Calculated properties

PBEsol predicts that HfSn₂O₄ (P4₂/mbc, no. 135) has a hole effective mass (harmonic mean over directions) of 1.200 m₀, a Hill-averaged shear modulus GH of 15.28 GPa, a modulus of elasticity (Hill average) of 42.20 GPa, a C11 of 63.88 GPa and a C12 of 63.17 GPa.
BEEF-vdW gives rhombohedral TiBaO₃ (R3m, no. 160) a cell volume per atom of 13.6 Å³/atom. As measured, it has a volume of 12.83 Å³/atom (diffraction).
PBEsol predicts that ScPt2Zn (I4/mmm) (-2.25% uniaxial strain along [100]) (remark: without LO-TO splitting) has a highest phonon wavenumber at q = 0 (without LO–TO splitting) of 275 cm^-1.
HSE06 predicts that Ag2GeMoN4 (I-4) (on the lattice of Na2GeMoN4) has a calculated bandgap of 2.02 eV.
HISS predicts that BaSr3O4 (Pm-3m) (-2% biaxial strain in the (001) plane) has a cell volume per atom of 17.6 Å³/atom.
PBEsol gives Mg₂CaH₆ (P4/mmm, no. 123) a formation energy of -0.34 eV/atom.
r2SCAN predicts that AlPS₂TeSe (P1, no. 1) (periodic 2/2 multilayer) has an average distance d_avg from Te to the 2 nearest atoms of 2.536 Å.
PET-MAD-S 1.6 (machine-learned potential) gives Au₃BaSi (R3m, no. 160) (remark: doubtful: the cell is unstable against strain in DFT) a C11 of 108.8 GPa, a C12 of 88.05 GPa, a C13 of 49.73 GPa, a C33 of 89.15 GPa and a C44 of -10.25 GPa.
optB88-vdW gives ZnPbCs₂F₆ (Fm3̄m, no. 225) a formation energy of -2.82 eV/atom.
HSE06 predicts that BaSnP2O8 (C2/m) has a cell volume per atom of 14.4 Å³/atom. Experiment gives it a volume of 14.13 Å³/atom (293 K, diffraction).
WC predicts that LiSrZnF6 (P312) has a lowest zone-centre optic mode frequency (negative when imaginary) of 51.53 cm^-1.
r²SCANh predicts that TlPbGaF6 (P3) has a cell volume per atom of 15.8 Å³/atom.